Simulation summary

crystal & space group & system & theory & remark & result & measured \\
\hline
SrPtAuZn & R3m & - & r2SCAN+SOC & doubtful: it includes the strain energy of another functional's geometry & ΔE_f -0.67 eV/atom & - \\
TiGe2O6 & P-31m & on the lattice of TiSn2O6 & DFT (LDA) & without LO-TO splitting & highest-frequency Γ mode without LO–TO splitting 590 cm^-1 & - \\
Ag3AsS4 & I-42m & - & DFT-PBEsol & doubtful: the gap is so narrow that the bands may be inverted & CBM effective mass 0.06 m_0 & - \\
D03 Fe3Ga & - & +2.25% shear strain between [001] and [110] & DFT (LDA) & - & magnetic moment 1.48 μB/atom & - \\
NbSn3S8 & P-3m1 & - & HSE06+D3(BJ) & - & N(E) within ~0.4 eV of E_F 0.254 states/eV per atom; Γ-point frequency of the computational cell's topmost phonon branch 356.9 cm^-1 & - \\
Sc2PdCu & P4/mmm & - & r2SCAN+rVV10 & - & average volume per atom 17.3 Å³/atom & - \\
B2NP & R3m & +1.5% biaxial strain in the (0001) plane & SevenNet-l3i5 (machine-learned potential) & - & elastic strain energy 6.270 meV/atom; mean in-plane stress (negative in compression) 7.887 GPa & - \\
Ag4Al & Immm & at 10 GPa & hybrid DFT (HSE06) & - & N(E) within ~0.2 eV of E_F 0.199 states/eV per atom & - \\
LaHg3Al & I4mm & +1% biaxial strain in the (001) plane, other dimensions held & SevenNet-l3i5 (machine-learned potential) & - & min. optical phonon freq. at Γ (imag. as negative) 10.06 cm^-1 & - \\
NaLiTe & P4/nmm & - & DFT (r2SCAN) & - & average volume per atom 25.0 Å³/atom & NaLiTe (Pnma): volume 25.07 Å³/atom (diffraction) \\
D019 titanium trialuminide & - & - & DFT-PBEsol & - & ΔE_f -0.33 eV/atom & TiAl3 (I4/mmm): formation enthalpy -142.26 kJ/mol (298 K) \\
Al3P2As & P3m1 & +2.25% biaxial strain in the (0001) plane & DFT (r2SCAN) & - & perpendicular strain ε_⊥ along the (0001) normal -1.066 % & - \\
K3NbO4 & I4/mmm & - & DFT-PBEsol & - & min. optical phonon freq. at Γ (imag. as negative) -510.6 cm^-1 & - \\
LaYO3 & P21/m & - & DFT-PBEsol & - & bulk modulus 129 GPa & - \\
Ga4N3As & P3m1 & - & r2SCAN+D3(BJ)-ATM & - & calculated bandgap 0.00 eV & - \\
Cs3Rb3Au2Br4 & C2/m & - & DFT-PBEsol & - & ΔE_f -1.27 eV/atom & - \\
NbPd2Al3 & P4/mmm & - & DFT-PBEsol & - & average volume per atom 14.8 Å³/atom & - \\
BaGaInS4 & P4/nbm & on the lattice of SrGaInS4 & hybrid DFT (HSE06) & - & calculated direct band gap 3.742 eV & - \\
IrPt3 & I4/mmm & - & PET-MAD-S 1.6 (machine-learned potential) & - & ΔE_f 0.07 eV/atom & - \\
Rh2As2SeS & P21 & - & PET-OMAD-S+D3(BJ) (machine-learned potential) & - & bulk modulus 155 GPa & - \\
Mg3Co4Si4 & I-43m & - & PBEsol+DMFT & - & calculated bandgap 0.00 eV & - \\
CoPdNi2 & R3m & +1.2% biaxial strain in the (0001) plane & DFT (LDA) & - & magnetic moment 0.83 μB/atom & - \\
LuScSe2 & P4/mmm & - & hybrid DFT (HSE06) & - & C13 28.54 GPa; C33 208.5 GPa; C44 16.09 GPa; VRH Poisson's ratio 0.329; speed of sound (longitudinal, polycrystalline) 4.287 km/s; S-wave velocity of the polycrystalline material 2.164 km/s & - \\
gamma′-gallium selenide & - & - & r2SCAN0 & - & calculated bandgap 2.59 eV & GaSe (ε): band gap 2.0 eV (298 K, direct) \\
PtMn & P4/mmm & +2.25% biaxial strain in the (110) plane, other dimensions held & PBEsol+SOC & - & N(E) within ~0.4 eV of E_F 0.561 states/eV per atom; maximum atom-resolved spin moment 3.722 μ_B; largest orbital moment magnitude on any atom 0.034 μ_B & unstrained PtMn (P4/mmm): ordered moment 4.3 μB (for Mn, at room temperature) \\
GaAuO3 & Cmmm & - & DFT (LDA) & - & average volume per atom 11.2 Å³/atom & - \\
Au2Sc2SeS3 & Cm & - & DFT (r2SCAN) & - & reciprocal of the direction-averaged inverse hole effective mass 0.675 m_0 & - \\
Nb8Hf & I4/mmm & on the lattice of Nb8V & rev-vdW-DF2 & - & N(E) within ~0.2 eV of E_F 1.441 states/eV per atom & - \\
Mo2C (dimolybdenum carbide) & P-3m1 & - & DFT-PBEsol & - & 300 K lattice-scattering resistivity in the basal plane 13.39 uOhm cm; ρ_c (phonon-limited, 300 K) 8.027 uOhm cm; λ 0.439; mean free path of electrons at 300 K 7.210 nm & Mo2C (Pbcn): electron–phonon coupling constant 0.51 (polycrystal, by McMillan's formula, inverted McMillan formula); Mo2C (hexagonal, P63/mmc): resistivity 41 μΩ cm (single crystal, along c, approximate, annealed at 2200 C for 4 h); Mo2C (phase not stated): resistivity 71 μΩ cm \\
Cd2MgS2Se & Imm2 & - & SCAN+rVV10 & - & ΔE_f -1.02 eV/atom & - \\
CaYAgSe3 & Cmcm & on the lattice of SrYAgSe3 & hybrid DFT (HSE06) & - & calculated bandgap 2.16 eV & - \\
BeCdZn2S4 & Cm & - & DFT-PBEsol & - & min. optical phonon freq. at Γ (imag. as negative) 57.23 cm^-1; ⟨ε_∞⟩ 6.007; static refractive index n(0) averaged over directions 2.451 & - \\